DFT results

DFT (PBEsol) predicts that α-LiH2N (space group I-4, #82) (remark: without LO-TO splitting) has an ω_max(Γ) of 3398 cm^-1. When it is measured, the highest zone-centre phonon is 3310 cm⁻¹ (powder, FT-IR transmission). DFT-LDA predicts that RhFe (space group Cmmm, #65) has a volume per atom of 12 A^3/atom. As measured, RhFe (Pm-3m) has a volume of 13.41 Å³/atom (diffraction). DFT (PBE) gives barium aluminum tantalate (Ba2AlTaO6) (space group Fm-3m, #225) a me* of 0.89 m₀. MACE-MPA-0 (machine-learned potential) gives Co3Rh (space group R-3m, #166) (remark: without LO-TO splitting) an ω_max(Γ) of 236 cm^-1. PBE+D3(BJ) gives kesterite copper zinc tin sulfide a volume per atom of 20 A^3/atom. When it is measured, the volume is 20.02 Å³/atom (293 K, diffraction). DFT (PBEsol) predicts that Ca2TiSnO6 (space group I4/m, #87) has a min. optical phonon freq. at Γ (imag. as negative) of -145.8 cm^-1 and a ⟨ε∞⟩ of 4.982. DFT-LDA predicts that titanium orthosilicate (TiSiO4) (space group Cmmm, #65) (ε_biax = +3% in the (001) plane) (remark: doubtful) has a min. optical phonon freq. at Γ (imag. as negative) of -67.59 cm^-1. DFT (PBEsol) gives HfZr2GeO8 (space group P-4m2, #115) a cell parameter a of 3.513 angstrom, a length of lattice vector c of 10.51 angstrom, a crystal density of 7.194 g/cc, a mean NN distance of 2.008 angstrom, a shortest bond length from Ge to its first coordination sphere of 1.965 angstrom and a maximum first-shell Ge–neighbour separation r_max of 1.965 angstrom. DFT-LDA gives SnGeSTe (space group Cm) a theoretical electronic band gap of 0.4 eV. DFT (PBEsol) predicts that ZrSi4C3Ge2 (space group R3m) has a N(E) within ~0.2 eV of EF of 0.317 states/eV per atom. DFT (PBE) gives InLi7O4 (space group C2/m) a formation energy of -1.4 eV per atom. DFT (PBE) gives TmCr6Sn6 (space group Cmmm, #65) a formation energy of 0.1 eV per atom. MACE-MPA-0 (machine-learned potential) gives MgIn2GeO6 (space group P4/mmm, #123) (remark: without LO-TO splitting) an ω_max(Γ) of 791 cm^-1. DFT (PBE) gives WGeSiO6 (space group P2, #3) (ε_biax = +2% in the (001) plane) a cell parameter a of 4.781 angstrom, a b of 6.582 angstrom, a length of lattice vector c of 5.305 angstrom, a crystal density of 4.164 g/cc, a mean NN distance of 1.711 angstrom and a shortest bond length from Si to its first coordination sphere of 1.640 angstrom. DFT (PBE) gives Ni3Sn2Sb2 (space group Cm, #8) (ε_biax = -1% in the (001) plane) a theoretical electronic band gap of 0.0 eV. MS2 predicts that bcc antimony (remark: doubtful) has a N(E) within ~0.4 eV of EF of 0.594 states/eV per atom. DFT (PBE) gives lithium indium telluride (LiInTe2) (space group R3m, #160) (remark: doubtful) an elastic stiffness constant C44 of 9.95 GPa, a Hill-averaged Poisson ratio of 0.319, an isotropic aggregate VP of 2.946 km/s, a speed of sound (shear waves, polycrystal) of 1.518 km/s and a Debye temperature ΘD from the average sound velocity of 155.9 K. DFT (PBEsol) predicts that yttrium monoselenide (YSe) (space group Fm-3m, #225) (at the lattice parameters of YS) has an elastic stiffness constant C44 of 14.12 GPa and a Hill-averaged Poisson ratio of 0.349. DFT (PBE) predicts that YScCoNi (space group Pmc2_1, #26) has a N(E) within ~0.2 eV of EF of 0.865 states/eV per atom. PET-OMat-S (machine-learned potential) gives NaGaTe2 (space group I4/mcm, #140) a formation energy of -0.6 eV per atom. PET-OMAD-S (machine-learned potential) predicts that ordered In0.25Ga0.75Sb0.5P1.5 (space group P-4m2, #115) has a formation energy of 0.0 eV per atom. PET-MAD-S 1.6 (machine-learned potential) gives HfMoO5 (space group Cm, #8) (Cm configuration, 71% heteroatomic pairs) an isotropic shear modulus μ (Hill approximation) of 38.80 GPa, a VRH-averaged elastic modulus E of 104.2 GPa, a highest Γ-point phonon frequency of the simulation cell of 965.5 cm^-1 and an energy per atom referenced to the Pm atomic arrangement of -57.57 meV per atom. DFT (PBE) gives ordered CuGa0.5Al0.5Se2 (space group I-4, #82) (-1.5% strain applied along the [100] axis) a theoretical electronic band gap of 0.6 eV. Experimentally, unstrained CuGa0.5Al0.5Se2 (alloy) has a band gap of 2.21 eV (single crystal, 10 K, from A exciton series, wavelength-modulated reflectivity). GFN1-xTB (tight binding) gives ordered W0.5Mo0.5Se2 (space group P-3m1, #164) (+4.5% biaxial (0001) strain at constant perpendicular cell length) an elastic strain energy of 40.75 meV per atom and an average of the two in-plane principal stresses (tension taken as positive) of 6.915 GPa. DFT (PBEsol) predicts that CuAu-type LiBi has a bulk modulus K of 39 GPa. PET-OMat-S (machine-learned potential) gives Zn2InGaO5 (space group P6_3/mmc, #194) (ε_biax = -1.5% in the (0001) plane) an elastic strain energy of 4.333 meV per atom and an average of the two in-plane principal stresses (tension taken as positive) of -3.861 GPa. PET-OMAD-S+D3(BJ) (machine-learned potential) predicts that AuAlBr4 (space group Cmmm, #65) has a min. optical phonon freq. at Γ (imag. as negative) of -33.64 cm^-1. DFT-LDA predicts that ordered AlP0.5As0.5 (space group P-4m2, #115) has a total energy with respect to the P3m1 structure of -1.78 meV per atom. r2SCAN meta-GGA gives ordered In0.25Al0.75P0.5As0.5 (space group Pmm2, #25) a maximum first-shell Al–neighbour separation r_max of 2.456 angstrom. DFT (PBE) gives ZrAlC2 (space group P4/mmm) an elastic stiffness constant C13 of 116.0 GPa, an elastic stiffness constant C33 of 317.8 GPa, an elastic stiffness constant C44 of 89.81 GPa, a Hill-averaged Poisson ratio of 0.270, an isotropic aggregate VP of 8.123 km/s and a speed of sound (shear waves, polycrystal) of 4.561 km/s. SCAN predicts that B3 zinc(II) oxide (ε_biax = -4.5% in the (110) plane) has a volume per atom of 11 A^3/atom. Experiment gives unstrained ZnO (P63mc) a volume of 11.90 Å³/atom (298 K, diffraction). revPBE gives La2Ag4MgIn (space group P4/mmm, #123) a N(E) within ~0.2 eV of EF of 0.716 states/eV per atom.